First-principles data

BrINbO, 2D form | hybrid DFT (HSE06) | computed direct band gap: 1.992 eV
AsFeNa [P4/nmm, no. 129], -1% equibiaxial strain in (001) | DFT-PBE | strain along the (001) plane normal: 0.959 %
Nb2CO [R-3m] | DFT-PBE | lattice parameter a: 3.182 Å | unit-cell parameter c: 15.83 Å | ρ: 7.672 g/cc | average nearest-neighbor distance ⟨dNN⟩: 2.209 Å
AlGaN₂ [Pmn2₁, no. 31] | PET-MAD-S 1.6 (machine-learned potential) | average volume per atom: 10.9 Å³ per atom
GeO₈Si₃ [C2, no. 5], -1% equibiaxial strain in (001) | RPBE | electron effective mass m*: 0.81 mₑ
CdFe₂O₄ [I4₁/amd, no. 141] | PBE0 | largest local magnetic moment (spin contribution): 4.208 μB
AlAs₂Ga [P3m1, no. 156] | DFT-PBE | average volume per atom: 23.7 Å³ per atom
β-brass (CuZn) | rSCAN | average volume per atom: 12.5 Å³ per atom; vs experiment: volume = 12.77 Å³/atom (diffraction)
HfSSe [P3m1, no. 156] | PBE+D3(BJ) | ρ: 7.009 g/cc | average nearest-neighbor distance ⟨dNN⟩: 2.579 Å | lattice parameter a: 3.655 Å | unit-cell parameter c: 5.928 Å | ⟨dNN⟩ (Hf site, 6-fold coordination): 2.601 Å
CdCu₂O₄Sn [C2/m, no. 12], under biaxial strain of +2% in the (001) plane, other dimensions fixed | PET-MAD-S 1.6 (machine-learned potential) | energy difference ΔE with respect to the unstrained lattice: 11.27 meV atom⁻¹ | mean in-plane stress σ∥ (positive = tensile): 6.177 GPa
Sr2SnS4 [Ama2], +1% uniaxial strain along [100] | GLLB-SC | electron effective mass m*: 0.59 mₑ
La2TiFeO6 [R-3], +2% biaxial strain in the (0001) plane | SevenNet-l3i5 (machine-learned potential) | energy difference ΔE with respect to the unstrained lattice: 7.845 meV atom⁻¹ | mean in-plane stress σ∥ (positive = tensile): 4.952 GPa